Computed values

With PBEsol, we obtain for Ni2EuSb2 in I4/mmm an atomic volume of 19.8 Å³/atom. Calculations on AlNb3N in Cmcm with r2SCAN+SOC yield an atomic volume of 14.7 Å³/atom. With HSE06, we obtain for AgBC4PN3 in R3m (uniaxially strained by -1.2% along [11-20]) a calculated band-gap energy of 5.06 eV. With LDA, we obtain for Ge2ZnO2Cl2 in C2/m (remark: doubtful: it includes the strain energy of another functional's geometry) a heat of formation of -1.33 eV/atom. With optB88-vdW, we obtain for Al8N4AsP3 in Cm (remark: doubtful: it includes the strain energy of another functional's geometry) a heat of formation of -0.96 eV/atom. Calculations on anatase titanium(IV) oxide (-3% (001) biaxial strain, out-of-plane dimension fixed) with r2SCAN yield a strain-induced change in total energy of 38.68 meV atom⁻¹ and a direction-averaged in-plane stress σip (positive for tension) of -18.98 GPa. Calculations on Ag2Au5Mg in I4/mmm (+1.5% biaxial strain parallel to (100)) with EAM (force field) yield an atomic volume of 17.3 Å³/atom. With MACE-MPA-0 (machine-learned potential), we obtain for Si2CGe in Cmm2 (uniaxially strained by +3% along [001]) a strain-induced change in total energy of 2.098 meV atom⁻¹ and a σ_uniaxial (tensile > 0) of 1.503 GPa. As measured, unstrained Rh (Fm-3m) has a band gap of 0 eV (a metal, no gap). With LDA (VWN), we obtain for Rh in Fm-3m (-1% uniaxial strain along [110]) a calculated band-gap energy of 0.00 eV. Calculations on MoNb in Pm-3m with TPSS yield a density of electronic states g(E) within roughly 0.2 eV on either side of the Fermi level of 0.578 states/eV per atom and a ⟨vF⟩ of 8.458 10⁵ m/s. Calculations on Ba2RuPdZn in Imm2 (on the lattice of Ca2RuPdZn) with SOGGA11 yield a density of electronic states g(E) within roughly 0.2 eV on either side of the Fermi level of 0.444 states/eV per atom. With PBEsol, we obtain for HfZr3Pb2As2 in P3m1 a density of electronic states g(E) within roughly 0.2 eV on either side of the Fermi level of 0.741 states/eV per atom. With r2SCAN, we obtain for ferroelectric orthorhombic hafnium(IV) oxide an electron effective mass of 1.88 m_e. With LDA, we obtain for Cr5Mo3 in P4/mmm an atomic volume of 12.5 Å³/atom. With TM, we obtain for RuPd3Ir2Si3 in Cm (remark: doubtful: it includes the strain energy of another functional's geometry) a heat of formation of -0.55 eV/atom. With PET-OMat-S (machine-learned potential), we obtain for Cr4Mo2V3 in P-3m1 a G_VRH of 77.87 GPa, a Young's modulus (Voigt–Reuss–Hill average) of 209.4 GPa, a C11 of 320.5 GPa, a C12 of 168.2 GPa, a C13 of 183.5 GPa and a C33 of 306.0 GPa. With r2SCAN, we obtain for Ga4AgPd3Ca2 in P-4m2 a unit-cell edge length a of 4.190 Å, a unit-cell edge length c of 10.91 Å, a ρ of 6.816 g/cm³ and a ⟨dNN⟩ of 2.663 Å. Calculations on U2PN2 in I4/mmm with LDA (remark: doubtful; without LO-TO splitting) yield an ω_max(Γ) of 587 cm-1. Calculations on LaAg7O12 in Im-3 with HSE06 yield a calculated band-gap energy of 0.00 eV. With SevenNet-l3i5+D3(BJ) (machine-learned potential), we obtain for ordered Sn0.75Si0.25 in Imm2 an atomic volume of 30.6 Å³/atom. Calculations on CS2 (carbon bisulfide) in Pbcn (under 0.5 GPa) with HSE06+BSE yield an Eb (lowest direct exciton) of 2.333 eV. With r2SCAN, we obtain for SbInO3 in Pnma an electron effective mass of 0.69 m_e. Calculations on TaPtSe4 in P2/m with r2SCAN+D3(BJ) yield a ρ of 8.448 g/cm³ and a ⟨dNN⟩ of 2.547 Å. Calculations on ordered ScHf2.5Zr0.5N4 in I4/mmm (under 6 GPa) with PET-OMat-S (machine-learned potential) yield an atomic volume of 11.4 Å³/atom.